{"formula": "V", "sg": "Fddd", "xc": "r²SCAN", "ħω_p [eV]": 6.72, "√⟨v_F²⟩ [×10⁵ m/s]": 4.40, "figure of merit ρ_0λ [×10⁻¹⁶ Ω m²]": 5.00, "minimum plasma frequency [eV]": 5.59, "largest intraband plasma frequency [eV]": 8.17, "ρλ product along the best axis [×10⁻¹⁶ Ω m²]": 3.68, "experimental value": "V (Im-3m): plasma energy 5.16 eV (Drude fit by eye to infrared optical constants)"}
{"formula": "IrAl3", "sg": "P63/mmc", "xc": "r²SCAN", "ρλ product along the least favorable axis [×10⁻¹⁶ Ω m²]": 34.5}
{"formula": "cubic Na3Sb", "xc": "r2SCAN+rVV10 shifted to the HSE06 gap", "α at 589 nm (direct transitions only) [per μm]": 6.4, "theoretical maximum power conversion efficiency of a 0.5 μm thick solar cell from direct absorption [%]": 30.8}
{"formula": "HfMgS4Sc", "sg": "Imma", "xc": "r²SCAN", "reflectivity for light of wavelength 450 nm [%]": 20, "reflectivity for light of wavelength 550 nm [%]": 15, "reflectivity for light of wavelength 633 nm [%]": 11, "reflectivity for light of wavelength 650 nm [%]": 11}